Simulation summary

Bi2Se2IBr (space group Pmn21) by rev-vdW-DF2 → average volume per atom 32.5 Å^3/atom
ZrTi3O8 (space group P-42m) by r²SCAN → average volume per atom 10.2 Å^3/atom
KLaTiO4 (space group P4/nmm) by PET-MAD-S 1.6 (machine-learned potential) → average volume per atom 14.2 Å^3/atom; vs observed: volume = 14.20 Å³/atom (298 K, diffraction)
TiZrSe4 (space group P2/m) by PBE+D3(BJ) → average volume per atom 22.4 Å^3/atom; vs observed: volume = 23.13 Å³/atom (diffraction)
Ge2HfSiN4O2 (space group P1) by SevenNet-l3i5 (machine-learned potential) → average volume per atom 15.1 Å^3/atom
Bi3SbTe6 (space group Cm) by rev-vdW-DF2 → average volume per atom 34.2 Å^3/atom
Sn4Si4C5Ge3 (space group Pm) by GGA-PBEsol → average volume per atom 16.8 Å^3/atom
TiHfO4 (space group I41/a) by GGA-PBEsol → average volume per atom 10.5 Å^3/atom
Mg4AsCl5 (space group P-62m) by r²SCAN → average volume per atom 24.8 Å^3/atom
In3Sb2P (space group I-4m2) by r²SCAN → average volume per atom 31.9 Å^3/atom
Cu2MnSnS4 (space group Fmm2) by GGA-PBEsol → average volume per atom 19.7 Å^3/atom
Cu2Ag3Cl5 (space group C2/m) by GGA-PBEsol → average volume per atom 21.2 Å^3/atom
BPSO3 (space group P1) by MACE-MPA-0 (machine-learned potential) → average volume per atom 13.3 Å^3/atom
S (space group C2) by PBE+D3(BJ) (remark: doubtful) → average volume per atom 23.8 Å^3/atom; vs observed: S (Fddd): volume = 25.52 Å³/atom (diffraction)
2H β-GaSe by DFT-LDA → average volume per atom 23.6 Å^3/atom; vs observed: volume = 24.13 Å³/atom (diffraction)
Ti (space group Cmcm) by GGA-PBE → average volume per atom 17.3 Å^3/atom; vs observed: Ti (P63/mmc): volume = 17.64 Å³/atom (diffraction)
Ga2Te3 (space group Cc) by PET-OMAD-S (machine-learned potential) → average volume per atom 30.5 Å^3/atom
AlIn2As3 (space group P3m1) by GGA-PBE → average volume per atom 27.3 Å^3/atom
CdMgSSe (space group P3m1) by PET-MAD-S 1.6 (machine-learned potential) → average volume per atom 25.7 Å^3/atom
Pb2Pd (space group I4/mcm) by GGA-PBE → average volume per atom 24.3 Å^3/atom; vs observed: volume = 22.95 Å³/atom (diffraction)
AlInN2 (space group P3m1) by GGA-PBEsol → average volume per atom 12.9 Å^3/atom
TiHfSi2 (space group Pmn21) by GGA-PBE → average volume per atom 16.1 Å^3/atom
Ru2SrAs2 (space group I4/mmm) by GGA-PBEsol → average volume per atom 19.0 Å^3/atom
Cu3Pt (space group Pm-3m) by MEAM (force field) → average volume per atom 12.7 Å^3/atom